{"formula": "WSSe", "case": "atomically thin sheet", "xc": "HSE", "computed E_g (direct) [eV]": 2.110}
{"formula": "BPS4", "sg": "I222", "xc": "PBE+D3(BJ)", "enthalpy of formation [eV per atom]": -0.38}
{"formula": "In₅GaBi₆", "sg": "P4̄m2", "case": "+1.5% equibiaxial strain in (100)", "xc": "PET-OMAD-S (machine-learned potential)", "E_strained − E_unstrained [meV/atom]": 1.491, "mean in-plane normal stress in the tension-positive convention [GPa]": 0.485}
{"formula": "LaBiRu₂O₆", "sg": "R32", "xc": "GGA-PBEsol", "enthalpy of formation [eV per atom]": -1.58}
{"formula": "ordered AlAs₀.₅Sb₀.₅", "sg": "P3m1", "xc": "GGA-PBE", "cell volume per atom [Å3/atom]": 26.7}
{"formula": "Cs₂YAsSe", "sg": "P6̄m2", "xc": "PBE0", "remark": "doubtful: the step to a band edge, which was taken from another method's bands, may not hold here", "computed electronic band gap [eV]": 1.18}
{"formula": "LiF₂H", "sg": "R3̄m", "xc": "GGA-PBE", "cell volume per atom [Å3/atom]": 8.8}
{"formula": "alpha-rhombohedral elemental boron", "case": "-3% [11̄00] uniaxial strain", "xc": "PBE0@PBE", "computed electronic band gap [eV]": 2.32, "observed": "unstrained B (phase not stated): band gap 1.6 eV (298 K, indirect)"}
{"formula": "ordered Hf₀.₅Zr₀.₅Se₂", "case": "atomically thin sheet", "xc": "HSEsol", "computed electronic band gap [eV]": 0.99}
{"formula": "8H-carborundum", "case": "-1% equibiaxial strain in (0001)", "xc": "GGA-PBEsol", "E_strained − E_unstrained [meV/atom]": 3.989, "mean in-plane normal stress in the tension-positive convention [GPa]": -6.205}
{"formula": "In₂GaP₂As", "sg": "P3̄m1", "xc": "GGA-PBE", "computed electronic band gap [eV]": 0.00}
{"formula": "ordered Rb₀.₅Na₀.₅HO", "sg": "Pm", "case": "-2% [001] uniaxial strain", "xc": "GW (G0W0@PBE)", "computed electronic band gap [eV]": 5.26}
{"formula": "SnGeBi4Te8", "case": "sheet, +2.4% biaxial strain in its plane", "xc": "r²SCAN", "ionization potential [eV]": 5.29}
{"formula": "cubic tungstia", "case": "-0.75% equibiaxial strain in (110)", "xc": "rVV10", "remark": "without LO-TO splitting", "highest phonon wavenumber at q = 0 (without LO–TO splitting) [cm⁻¹]": 603}
{"formula": "AlB₃N₄", "sg": "Imm2", "case": "P = 8 GPa", "xc": "PBE+D3(BJ)", "first-shell B bond distance (max.) [Å]": 1.563, "change in cell volume [%]": -13.81}
{"formula": "MgZnO2", "sg": "P4/mmm", "case": "-3% uniaxial strain along [100]", "xc": "GW (G0W0@PBE)", "computed electronic band gap [eV]": 3.48, "observed": "Mg0.5Zn0.5O (alloy): band gap 4.5 eV (film)"}
{"formula": "ordered Cd₀.₅Zn₀.₅S", "sg": "P3m1", "case": "+3% [112̄0] uniaxial strain", "xc": "GGA-PBE", "effective mass of electrons [mₑ]": 0.14}
{"formula": "NbSe₂ (niobium(IV) selenide)", "case": "atomically thin sheet, isotropic in-plane strain of -0.5%", "xc": "r²SCAN", "softest optical mode frequency at q = 0 (negative if unstable) [cm⁻¹]": 130.5}
{"formula": "D022 titanium trialuminide", "case": "P = 6 GPa", "xc": "GGA-PBE", "computed electronic band gap [eV]": 0.00, "observed": "TiAl3 (phase not stated) at ambient pressure: band gap 0 eV (metallic, no gap)"}
{"formula": "CsCl-type rubidium chloride", "case": "-1.2% equibiaxial strain in (110)", "xc": "rSCAN", "E_strained − E_unstrained [meV/atom]": 1.651, "mean in-plane normal stress in the tension-positive convention [GPa]": -0.535}
{"formula": "simple cubic elemental silicon", "case": "P = 5 GPa", "xc": "r²SCAN", "cell volume per atom [Å3/atom]": 15.4, "observed": "Si (Fd-3m) at ambient pressure: volume 20.02 Å³/atom (298 K, diffraction)"}
{"formula": "W", "sg": "Im-3m", "xc": "GGA-PBEsol", "cell volume per atom [Å3/atom]": 15.7, "observed": "volume 15.85 Å³/atom (298 K, diffraction)"}
{"formula": "La2ZnHfO6", "sg": "Fm-3m", "xc": "MACE-MPA-0+D3(BJ) (machine-learned potential)", "cell volume per atom [Å3/atom]": 13.1}
{"formula": "Co₂PtPd", "sg": "P4/mmm", "xc": "GGA-PBE", "near-Fermi-level density of states (DOS, window half-width ≈ 0.2 eV) [states/eV per atom]": 1.198, "⟨v_F⟩ [10⁵ m/s]": 3.144, "spin polarization near E_F [%]": -71.94, "largest on-site spin moment [μB]": 1.915, "polarization-averaged intraband plasma energy [eV]": 6.483, "ħω_p,ab [eV]": 6.695}